tetragonal ZnCa₃O₄ [I4/mmm]
functional: MACE-MPA-0 (machine-learned potential)
formation energy from the elements: -2.64 eV atom⁻¹

cubic SnGaAu [F-43m], cell parameters taken from NiGaSn
functional: rev-vdW-DF2
density of states within about 0.2 eV of the Fermi energy: 0.259 states/eV per atom
Fermi velocity averaged over the Fermi surface: 11.19 10⁵ m/s

cubic ZrCaCl₆ [Fm-3m]
functional: DFT-r2SCAN
remark: doubtful
effective mass of electrons: 1.23 mₑ

rhombohedral MoNa₂Br₆ [R-3], -4.5% uniaxial deformation along [11-20]
functional: r2SCAN+rVV10
lattice constant c: 18.03 Å
density ρ: 4.111 g/cc
average distance from each atom to its closest neighbor: 2.615 Å
minimum first-shell distance around Br: 2.539 Å
distance from Br to its farthest first-shell neighbor: 2.969 Å
average lateral strain: 1.495 %

CaMnS2O8 [C2/m], on the lattice of CaCoS2O8
functional: DFT (LDA)
net spin moment: 0.42 μB/atom

orthorhombic Li₃Cl₂At [Imm2]
functional: DFT-r2SCAN
distance from Li to its farthest first-shell neighbor: 2.419 Å

hexagonal LuKO₂ [P6₃/mmc]
functional: DFT (LDA)
mean atomic volume: 14.4 Å³/atom

monoclinic ScLaRb₂S₄ [P2/m]
functional: DFT-r2SCAN
density ρ: 3.621 g/cc
average distance from each atom to its closest neighbor: 2.860 Å
cell parameter a: 7.092 Å
b-axis lattice constant: 4.091 Å
lattice constant c: 7.987 Å
∠(a, c) of the conventional cell: 107.1 °

tetragonal Ga₂SiSe [I-42d], -0.5% (100) biaxial strain
functional: DFT-PBEsol
remark: without LO-TO splitting
top zone-centre optical mode: 404 1/cm

GaPSiS [P3m1]
functional: r2SCAN+rVV10
hole effective mass m_h* harmonically averaged over directions: 0.440 mₑ

β-gallium(III) selenide, +1.6% (001) biaxial strain
functional: DFT-r2SCAN
remark: without LO-TO splitting
top zone-centre optical mode: 279 1/cm

Sr4Ir2Pt2C3N [Fmmm]
functional: DFT-HSE06
density of states within about 0.4 eV of the Fermi energy: 0.271 states/eV per atom

trigonal Sc₆O [P-31m]
functional: DFT-PBEsol
formation energy from the elements: -0.87 eV atom⁻¹

tetragonal MnLiCsTe₂ [I-4m2], +0.8% (001) biaxial strain
functional: HSEsol
remark: not the ground state
computed band gap: 2.02 eV

cubic CsCdCl3 [Pm-3m]
functional: PET-OMAD-S (machine-learned potential)
formation energy from the elements: -1.53 eV atom⁻¹
measured: CsCdCl3 (6-layer polytype, P63/mmc): formation enthalpy -873 kJ/mol (powder, 298.1 K, solution calorimetry)

tetragonal Ag₄TiMg₃ [P4/mmm]
functional: DFT-HSE06
remark: without LO-TO splitting
top zone-centre optical mode: 251 1/cm

trigonal AlGaScN₃ [P3m1], +1% uniaxial deformation along [1-100]
functional: DFT-PBEsol
minimum optical phonon frequency ω_min at the Γ point (imaginary modes negative): 124.6 1/cm
average κ_L at room temperature: 9.486 W m-1 K-1
phonon thermal conductivity κ_ph in the plane normal to c at room temperature: 10.58 W m-1 K-1
phonon thermal conductivity along the c-axis at room temperature: 7.299 W m-1 K-1
mean phonon thermal conductivity κ_ph at room temperature, excluding phonon-isotope scattering: 9.516 W m-1 K-1

ZrRuRhGa [F-43m]
functional: DFT (LDA)
formation energy from the elements: -0.78 eV atom⁻¹

monoclinic InAlSi₂S₆ [Cm], +1.2% uniaxial deformation along [100]
functional: rVV10
mean atomic volume: 21.7 Å³/atom

hexagonal Al₄MgSr [P6/mmm], -1% uniaxial deformation along [11-20]
functional: SCAN
mean atomic volume: 22.2 Å³/atom

hexagonal zirconium dialuminide [P6/mmm], -1.5% uniaxial deformation along [1-100]
functional: DFT-HSE06
minimum optical phonon frequency ω_min at the Γ point (imaginary modes negative): 148.6 1/cm

CuAl2-type iron digermanide, +1.6% (110) biaxial strain
functional: HSEsol
density of states within about 0.2 eV of the Fermi energy: 0.224 states/eV per atom
near-E_F spin polarization: 43.24 %
largest atomic spin magnetic moment: 2.596 Bohr magnetons
strain energy E_s: 5.765 meV atom⁻¹
⟨σ_∥⟩ (tension positive): 3.860 GPa
measured: unstrained FeGe2 (tetragonal Al2Cu type, I4/mcm): ordered moment 1.2 μB (for Fe)

CaAg [Cmcm]
functional: DFT-HSE06
minimum optical phonon frequency ω_min at the Γ point (imaginary modes negative): 75.14 1/cm

tetragonal CoRuY₄ [I422]
functional: DFT-PBEsol
remark: without LO-TO splitting
top zone-centre optical mode: 183 1/cm

tetragonal AuRaTeF [P4/nmm]
functional: DFT (LDA)
formation energy from the elements: -1.91 eV atom⁻¹

hexagonal TiZr₂HfN₄ [P-6m2]
functional: DFT-HSE06
mean atomic volume: 11.2 Å³/atom

In2AlBAs4 [Amm2]
functional: TASK
remark: doubtful: the gap is so narrow that the bands may be inverted
hole effective mass m_h* harmonically averaged over directions: 0.065 mₑ

KTaO3 [Pm-3m], started as Pm-3m
functional: DFT-r2SCAN
remark: without LO-TO splitting
top zone-centre optical mode: 531 1/cm
measured: highest zone-centre phonon 546 cm⁻¹ (single crystal, 300 K, hyper-Raman scattering)

tetragonal AlInMgTe₄ [I-4], +1% uniaxial deformation along [100]
functional: PBEsol+D3
mean atomic volume: 31.8 Å³/atom

K2CdZrO4 [I-4]
functional: DFT (LDA)
formation energy from the elements: -2.26 eV atom⁻¹

MgBe2SeS2 [Cc], +2.4% uniaxial strain along [001], other dimensions held
functional: SG4
computed band gap: 2.72 eV

tetragonal Ga₂CaSiN₄ [I-42m]
functional: r2SCAN+D3(BJ)
computed band gap: 2.34 eV